BeZnCd2S2Se2 [Pm, monoclinic] was studied in r²SCAN, where its mass density equals 4.835 g/cc, its ⟨d_NN⟩ equals 2.313 Å, its a equals 6.477 Å, its lattice constant b equals 3.965 Å, its c lattice constant equals 6.970 Å and its ∠(a, c) of the conventional cell equals 90.27 °.

As measured, CoPt (P4/mmm) has a formation enthalpy of -26.8 kJ/mol, or -0.139 eV/atom (ordered). Within r2SCAN+rVV10, CoPt [Pmma, orthorhombic] (remark: not the ground state) is found to have a formation enthalpy of -0.1 eV per atom.

TaNbSb2O10 [Amm2, orthorhombic] was studied in HSE, where its electron effective mass m* equals 0.96 mₑ.

Within HSE, Be2SnGeP4 [I-4, tetragonal] is found to have a calculated min. direct gap of 1.830 eV.

As measured, unstrained Bi2Ti4O11 (C2/m) has a volume of 12.24 Å³/atom (diffraction). Within r²SCAN, Bi2Ti4O11 [C2/m] (-0.5% uniaxial strain along [010]) is found to have a V/N of 12 Å^3/atom.

Within PET-OMat-S (machine-learned potential), V2Mn3Al [P4/mmm, tetragonal] is found to have a B_0 of 146 GPa.

Within GGA-PBEsol, Sr4As [Pm-3m] (on the lattice of Ba4As) is found to have a direction-averaged Drude plasma frequency of 1.811 eV and a direction-averaged ρλ of 27.82 10⁻¹⁶ Ω m².

MgRh3B [Pm-3m] was studied in GGA-PBEsol, where its V/N equals 13 Å^3/atom.

AuAg2In [Pmmm, orthorhombic] was studied in GGA-PBEsol, where its V/N equals 18 Å^3/atom.

Within r²SCAN, CaInAsO [P63mc, hexagonal] is found to have a calculated E_g of 1.3 eV.

Cu2InAlSe4 [I-4, tetragonal] (+1.5% biaxial strain in (001), no Poisson relaxation) was studied in SevenNet-l3i5+D3(BJ) (machine-learned potential), where its strain energy E_s equals 4.491 meV atom⁻¹ and its mean in-plane stress σ_∥ (positive = tensile) equals 2.028 GPa.

Within r²SCAN, Ca2SnSe2S2 [Pbam, orthorhombic] is found to have a V/N of 25 Å^3/atom.

Within r²SCAN, SrHg2In2 [I4/mmm, tetragonal] is found to have a softest optical mode frequency at q = 0 (negative if unstable) of 31.37 1/cm.

Within MACE-MPA-0 (machine-learned potential), ordered CuS0.5Te0.5 [P-4m2, tetragonal] (+2.4% equibiaxial strain in (100)) is found to have a V/N of 22 Å^3/atom.

ZnPb3S2Se2 [Pmm2] was studied in PET-OMAD-S (machine-learned potential), where its softest optical mode frequency at q = 0 (negative if unstable) equals -109.1 1/cm.

MoIr2Al [P4/mmm, tetragonal] was studied in LDA (remark: without LO-TO splitting), where its highest Γ-point phonon frequency equals 389 1/cm.

Within r²SCAN, HgMoO4 (mercuric molybdate) [C2/c, monoclinic] (+0.8% strain applied along the [100] axis) is found to have a softest optical mode frequency at q = 0 (negative if unstable) of 64.26 1/cm, a ⟨ε_∞⟩ of 5.003 and a n_avg (long-wavelength limit, mean over directions) of 2.237.

Within GGA-PBEsol, Ba2Al7Sn [P-4m2, tetragonal] (lattice parameters set to Ba2Al7Ge values) is found to have an e-ph resistivity at 300 K (I ∥ ab) of 13.07 μΩ·cm, a phonon-limited electrical resistivity ρ_c at 300 K of 84.81 μΩ·cm, an EPC constant λ of 0.291 and an electron mean free path at 300 K of 12.16 nm.

ordered Sn0.125Ge0.25Si0.625 [Pmm2, orthorhombic] (-3.6% equibiaxial strain in (100)) was studied in r²SCAN, where its strain energy E_s equals 34.32 meV atom⁻¹ and its mean in-plane stress σ_∥ (positive = tensile) equals -6.732 GPa.

Within GGA-PBEsol, AgAl3As2Te2 [P-4m2] (-0.8% biaxial strain in the (100) plane) is found to have a strain energy E_s of 1.167 meV atom⁻¹ and a mean in-plane stress σ_∥ (positive = tensile) of -0.894 GPa.

Within PET-MAD-S 1.6 (machine-learned potential), Ti3MoAl2 [P-3m1] is found to have a formation enthalpy of -0.4 eV per atom.

L12 zirconium trialuminide was studied in revTPSS, where its N(E) within ~0.2 eV of E_F equals 0.460 states/eV per atom and its Fermi-surface average of v_F equals 7.141 10⁵ m/s.

Cu2NiSiS4 [I-42m, tetragonal] was studied in SevenNet-l3i5 (machine-learned potential) (remark: not the ground state), where its formation enthalpy equals -0.4 eV per atom.

Within r²SCAN, Li2MgCdBi2 [P-4m2, tetragonal] is found to have an a of 4.823 Å, a c lattice constant of 6.808 Å, a mass density of 5.962 g/cc, a ⟨d_NN⟩ of 2.945 Å and a Bi–neighbour distance averaged over the 8 closest atoms of 2.952 Å.